DFT results

According to DFT-PBEsol, Mn5FePt2Ni8 in P-1 (-3% biaxial strain in the (001) plane) (remark: doubtful) has an a-axis length of 4.243 angstrom, a b of 6.540 angstrom, a lattice constant c of 6.839 angstrom, a D_calc of 11.06 g cm⁻³, a mean nearest-neighbour distance of 2.452 angstrom and a shortest Ni–neighbor distance in the first coordination shell of 2.441 angstrom.
At the DFT-HSE06 level, cubic MgTe in F4̄3m (3 GPa) shows an a-axis length of 6.310 angstrom, a D_calc of 4.016 g cm⁻³, a mean nearest-neighbour distance of 2.732 angstrom, a shortest Te–neighbor distance in the first coordination shell of 2.732 angstrom, a longest Te–X distance (X = first-shell neighbor) of 2.732 angstrom and a volumetric change of -6.729 %. In experiments on MgTe (hexagonal, P63mc) at ambient pressure, the density is 3.86 g/cm³. In experiments on MgTe (zincblende, F-43m) at ambient pressure, a = 6.42 Å.
At the DFT-PBEsol level, tetragonal Ni₃Au₄ in I4/mmm (nonmagnetic calculation) shows an a-axis length of 2.868 angstrom, a lattice constant c of 24.07 angstrom, a D_calc of 16.17 g cm⁻³ and a mean nearest-neighbour distance of 2.551 angstrom.
At the DFT-r2SCAN level, tetragonal V₅Ru₄Co in P4/mmm shows an a-axis length of 2.994 angstrom, a lattice constant c of 14.77 angstrom, a D_calc of 9.008 g cm⁻³ and a mean nearest-neighbour distance of 2.564 angstrom.
At the DFT-HSE06 level, rhombohedral GaAl₃P₃Sb in R3m shows an a-axis length of 7.984 angstrom, a lattice constant c of 9.768 angstrom, a D_calc of 3.375 g cm⁻³ and a mean nearest-neighbour distance of 2.422 angstrom.
According to r2SCAN+rVV10, orthorhombic PbO (under uniaxial strain of +1% in the [010] direction) has an a-axis length of 5.914 angstrom, a b of 5.557 angstrom, a lattice constant c of 4.709 angstrom, a D_calc of 9.581 g cm⁻³, a mean nearest-neighbour distance of 2.234 angstrom and a shortest O–neighbor distance in the first coordination shell of 2.234 angstrom. As measured, PbO (orthorhombic beta, Pbcm) has a = 5.893, b = 5.49, c = 4.753 Å (powder, 295 K, Pbcm setting, neutron diffraction, on the paper's own axes). As measured, unstrained PbO (yellow, Pbcm) has a density of 9.66 g/cm³.
According to DFT-r2SCAN, orthorhombic Mn₂N in Pnnm (biaxial ε∥ = +2%, (001) plane) has an a-axis length of 4.468 angstrom, a b of 5.022 angstrom, a lattice constant c of 2.763 angstrom, a D_calc of 6.636 g cm⁻³, a mean nearest-neighbour distance of 1.960 angstrom and a shortest N–neighbor distance in the first coordination shell of 1.960 angstrom. In experiments on unstrained Mn2N (phase not stated), the density is 6.51 g/cm³ (X-ray).
At the DFT-r2SCAN level, cubic Zr₄BN₃ in Pm3̄m (4 GPa) shows an a-axis length of 4.630 angstrom, a D_calc of 6.987 g cm⁻³, a mean nearest-neighbour distance of 2.315 angstrom, a shortest N–neighbor distance in the first coordination shell of 2.315 angstrom, a longest N–X distance (X = first-shell neighbor) of 2.315 angstrom and a volumetric change of -1.638 %.
According to HSE06+D3, trigonal Ga₇AlTe₂Se₆ in P3m1 (6 GPa) has an a-axis length of 3.721 angstrom, a lattice constant c of 30.40 angstrom, a D_calc of 5.668 g cm⁻³, a mean nearest-neighbour distance of 2.428 angstrom, a shortest Se–neighbor distance in the first coordination shell of 2.413 angstrom and a longest Se–X distance (X = first-shell neighbor) of 2.433 angstrom.
At the DFT-r2SCAN level, trigonal Sr₂LaFe₃O₉ in P3̄m1 (biaxial ε∥ = +0.5%, (0001) plane) shows an a-axis length of 5.476 angstrom, a lattice constant c of 6.650 angstrom, a D_calc of 6.016 g cm⁻³, a mean nearest-neighbour distance of 2.086 angstrom, a shortest Fe–neighbor distance in the first coordination shell of 1.924 angstrom and a longest Fe–X distance (X = first-shell neighbor) of 1.936 angstrom.
At the DFT-r2SCAN level, orthorhombic Ga₂In₂B₂AsSb₅ in Pmm2 (4.5 GPa) shows an a-axis length of 4.037 angstrom, a b of 12.18 angstrom, a lattice constant c of 5.909 angstrom, a D_calc of 6.141 g cm⁻³, a mean nearest-neighbour distance of 2.378 angstrom and a shortest Ga–neighbor distance in the first coordination shell of 2.388 angstrom.
At the r2SCAN+D3(BJ) level, monoclinic AgNCO in P2₁/m shows an a-axis length of 3.286 angstrom, a b of 6.137 angstrom, a lattice constant c of 5.596 angstrom, a D_calc of 4.416 g cm⁻³, a mean nearest-neighbour distance of 1.425 angstrom and a conventional-cell β of 92.70 degrees. When AgNCO (P21/m) is measured, a = 5.474, b = 6.378, c = 3.417 Å (neutron powder diffraction, on the paper's own axes) and the density is 4 g/cm³ (cyanate).
According to PBE+U, orthorhombic KVWO₆ in Ima2 has an a-axis length of 7.067 angstrom, a b of 10.34 angstrom and a lattice constant c of 7.349 angstrom.
According to DFT-r2SCAN, Ta3W3Ti2 in Immm has an a-axis length of 3.234 angstrom, a b of 4.534 angstrom, a lattice constant c of 18.38 angstrom, a D_calc of 14.66 g cm⁻³, a mean nearest-neighbour distance of 2.733 angstrom and a shortest Ti–neighbor distance in the first coordination shell of 2.682 angstrom.
According to DFT-r2SCAN, orthorhombic Cu₂GeS₃ in Imm2 has an a-axis length of 3.746 angstrom, a b of 11.10 angstrom, a lattice constant c of 5.277 angstrom, a D_calc of 4.478 g cm⁻³, a mean nearest-neighbour distance of 2.246 angstrom and a shortest S–neighbor distance in the first coordination shell of 2.210 angstrom. Experiment gives Cu2GeS3 (low-temperature) a density of 4.46 g/cm³.
At the DFT-r2SCAN level, orthorhombic Zr₃Ti₂Si₃ in Cmcm shows an a-axis length of 3.792 angstrom, a b of 11.30 angstrom, a lattice constant c of 13.39 angstrom, a D_calc of 5.253 g cm⁻³, a mean nearest-neighbour distance of 2.601 angstrom and a shortest Zr–neighbor distance in the first coordination shell of 2.792 angstrom.
According to DFT-r2SCAN, monoclinic CuWO₃F₂ in P2₁/m (4 GPa) has an a-axis length of 3.674 angstrom, a b of 9.382 angstrom, a lattice constant c of 5.183 angstrom, a D_calc of 6.487 g cm⁻³, a mean nearest-neighbour distance of 1.848 angstrom and a shortest O–neighbor distance in the first coordination shell of 1.759 angstrom. In the lab, CuWO3F2 (P21/m) shows a = 5.223, b = 9.599, c = 3.67 Å (cell quoted from ICSD 60759, on the paper's own axes).
According to DFT-r2SCAN, tetragonal PbCd₄S₅ in I4/mmm has an a-axis length of 3.963 angstrom, a lattice constant c of 27.55 angstrom, a D_calc of 6.272 g cm⁻³ and a mean nearest-neighbour distance of 2.696 angstrom.
At the DFT-r2SCAN level, Ba3ZnSe4 in R-3c (-0.8% uniaxial strain along [0001]) shows an a-axis length of 9.612 angstrom, a lattice constant c of 19.56 angstrom, a D_calc of 5.050 g cm⁻³, a mean nearest-neighbour distance of 2.854 angstrom, a shortest Ba–neighbor distance in the first coordination shell of 3.349 angstrom and a longest Ba–X distance (X = first-shell neighbor) of 3.402 angstrom.
At the DFT-r2SCAN level, trigonal CuGaOSe in P3m1 (7.5 GPa) shows an a-axis length of 3.534 angstrom, a lattice constant c of 5.795 angstrom, a D_calc of 6.045 g cm⁻³, a mean nearest-neighbour distance of 1.997 angstrom, a shortest Se–neighbor distance in the first coordination shell of 2.313 angstrom and a longest Se–X distance (X = first-shell neighbor) of 2.381 angstrom.
At the DFT-PBEsol level, tetragonal Fe₃Pd₅ in P4/mmm shows an a-axis length of 2.702 angstrom, a lattice constant c of 14.86 angstrom, a D_calc of 10.71 g cm⁻³, a mean nearest-neighbour distance of 2.612 angstrom, a shortest Fe–neighbor distance in the first coordination shell of 2.606 angstrom and a longest Fe–X distance (X = first-shell neighbor) of 2.702 angstrom.
According to DFT-r2SCAN, monoclinic Ti₃V₂N₄ in C2/m (8 GPa) has an a-axis length of 9.666 angstrom, a b of 2.919 angstrom, a lattice constant c of 7.303 angstrom, a D_calc of 5.745 g cm⁻³, a mean nearest-neighbour distance of 2.010 angstrom and a shortest V–neighbor distance in the first coordination shell of 1.952 angstrom.
According to PBE+U, triclinic BaLuCr₂O₆ in P1 has an a-axis length of 5.515 angstrom, a b of 5.550 angstrom and a lattice constant c of 7.787 angstrom.
At the DFT-r2SCAN level, monoclinic Bi₂InO₄F in C2/m (biaxial ε∥ = +1.6%, (001) plane) shows an a-axis length of 10.81 angstrom, a b of 3.481 angstrom, a lattice constant c of 6.781 angstrom, a D_calc of 8.896 g cm⁻³, a mean nearest-neighbour distance of 2.280 angstrom and a shortest O–neighbor distance in the first coordination shell of 2.198 angstrom.
At the rVV10 level, Mo2VReS8 in Imm2 shows an a-axis length of 3.187 angstrom, a b of 24.75 angstrom, a lattice constant c of 5.529 angstrom, a D_calc of 5.221 g cm⁻³ and a mean nearest-neighbour distance of 2.406 angstrom.
At the DFT-r2SCAN level, La3TiAl2O9 in P-3m1 (-3% biaxial strain in the (11-20) plane) shows an a-axis length of 5.344 angstrom, a lattice constant c of 6.448 angstrom, a D_calc of 6.716 g cm⁻³, a mean nearest-neighbour distance of 2.017 angstrom, a shortest Al–neighbor distance in the first coordination shell of 1.823 angstrom and a longest Al–X distance (X = first-shell neighbor) of 1.898 angstrom.
According to DFT-r2SCAN, orthorhombic Hf₂Ir₃Ni₃ in Pmmm (biaxial ε∥ = +1.5%, (010) plane) has an a-axis length of 3.911 angstrom, a b of 3.814 angstrom, a lattice constant c of 7.675 angstrom, a D_calc of 16.10 g cm⁻³, a mean nearest-neighbour distance of 2.698 angstrom and a shortest Ir–neighbor distance in the first coordination shell of 2.686 angstrom.
At the DFT-PBEsol level, tetragonal Ti₈CoPd₃ in P4/mmm (biaxial ε∥ = +1%, (110) plane) shows an a-axis length of 3.036 angstrom, a lattice constant c of 19.88 angstrom, a D_calc of 6.896 g cm⁻³, a mean nearest-neighbour distance of 2.670 angstrom, a shortest Co–neighbor distance in the first coordination shell of 2.574 angstrom and a longest Co–X distance (X = first-shell neighbor) of 2.608 angstrom.
At the DFT-r2SCAN level, monoclinic Sr₂Ni₂SnSi₃ in Cm (under uniaxial strain of -1.5% in the [100] direction) shows an a-axis length of 8.699 angstrom, a b of 8.351 angstrom, a lattice constant c of 8.893 angstrom, a D_calc of 5.255 g cm⁻³, a mean nearest-neighbour distance of 2.571 angstrom and a shortest Sr–neighbor distance in the first coordination shell of 3.116 angstrom.
According to rVV10, triclinic C₁₀H₁₀Br₂N₂ in P1̄ (3 GPa) has an a-axis length of 6.521 angstrom, a b of 6.690 angstrom, a lattice constant c of 6.733 angstrom, a D_calc of 2.208 g cm⁻³, a mean nearest-neighbour distance of 1.195 angstrom and a shortest C–neighbor distance in the first coordination shell of 1.083 angstrom. Experimentally, C10H10Br2N2 (P-1) has a = 4.897, b = 7.654, c = 7.971 Å (single crystal, 293 K, single-crystal X-ray diffraction, on the paper's own axes).
According to DFT-r2SCAN, HfZr2Ni4Ge4 in Immm (+1% uniaxial strain along [100]) has an a-axis length of 3.952 angstrom, a b of 6.453 angstrom, a lattice constant c of 12.90 angstrom, a D_calc of 8.949 g cm⁻³, a mean nearest-neighbour distance of 2.492 angstrom and a shortest Hf–neighbor distance in the first coordination shell of 2.744 angstrom.
At the DFT-PBEsol level, PtNi4 in I4/mmm (no spin) shows an a-axis length of 2.620 angstrom, a lattice constant c of 16.53 angstrom, a D_calc of 12.58 g cm⁻³ and a mean nearest-neighbour distance of 2.446 angstrom.